When TbOF [P4/nmm] (lattice fixed to that of ErOF) is calculated with PBEsol, the computed band gap is 0.0 eV.
We ran r²SCAN+rVV10 on PbSbO2I [P2_1/m] and found that its computed band gap is 2.4 eV. Experiment gives PbSbO2I (alloy, I4/mmm) a band gap of 2.48 eV (UV/Vis diffuse reflectance).
When Y3AlSe2 [C2/m] is calculated with rMS-RPBEl, the computed band gap is 0.0 eV.
When In2SnBi2 [C2/m] ((100)-plane biaxial strain: +1%) is calculated with r²SCAN+SOC, the computed band gap is 0.0 eV.
When LaPbSbO6 [P312] (at a pressure of 5 GPa) is calculated with HSE06, the computed band gap is 3.9 eV.
When LiScPtSi [F-43m] ((001)-plane biaxial strain: -1%) is calculated with WC, the computed band gap is 1.2 eV.
We ran HSE06 on Rb2Li2SeTe [P4mm] (lattice fixed to that of K2Li2SeTe) and found that its computed band gap is 3.4 eV.
We ran HSE12s on Ca3GaO [Pm-3m] and found that its computed band gap is 0.0 eV.
We ran HSE06 on YNaSTe [Cmmm] and found that its computed band gap is 1.9 eV.
When alpha-quartz GeO2 (under uniaxial strain of +0.8% in the [1-100] direction) is calculated with HSE06, the computed band gap is 5.5 eV. When unstrained GeO2 (hexagonal, quartz type, P3121) is measured, the band gap is 6.6 eV.
When orthorhombic SiSe2 is calculated with HSE06+D3(BJ), the computed band gap is 2.7 eV. Experiment gives SiSe2 (phase not stated) a band gap of 2.4 eV.
We ran WC on CsLaSTe [R3m] and found that its computed band gap is 1.5 eV.
We ran evGW0@r²SCAN on half-Heusler NbRhSn (under uniaxial strain of -0.75% in the [111] direction) and found that its computed band gap is 1.0 eV.
When Cs2MgGeCl6 [Fm-3m] (on the lattice of Cs2CdGeCl6) is calculated with HSE12, the computed band gap is 4.4 eV.
When rock-salt MgSe [Fm-3m] (under uniaxial strain of -1.5% in the [111] direction) is calculated with HSE06, the computed band gap is 2.5 eV. Experiment gives unstrained MgSe (zinc blende, F-43m) a band gap of 4.05 eV (300 K).
When RbKAgRhH6 [P3m1] is calculated with HSE06, the computed band gap is 3.3 eV.
We ran PBEsol+U on MgCd2Te3 [P3m1] and found that its computed band gap is 1.0 eV.
We ran HSE06 on Ge2Si3 [Imma] and found that its computed band gap is 1.0 eV.
When LaYCu2S4 [P-3m1] ((11-20)-plane biaxial strain: +0.75%) is calculated with M11, the computed band gap is 7.7 eV.
When CdZn3O4 [P-4m2] is calculated with WC, the computed band gap is 0.2 eV. Experiment gives CdZn3O4 (alloy, P63mc) a band gap of 2.46 eV (film, near-band-edge luminescence).
We ran HSE06 on Cd3Zn3SeTe5 [P3m1] (at a pressure of 0.5 GPa) and found that its computed band gap is 1.2 eV.
We ran HSE06 on In3Ga4P4As3 [R3m] and found that its computed band gap is 0.9 eV.
We ran LDA on LaHfNi2Ge2 [P-3m1] and found that its computed band gap is 0.0 eV.
We ran HSE06 on Cu3In [I4/mmm] and found that its computed band gap is 0.0 eV.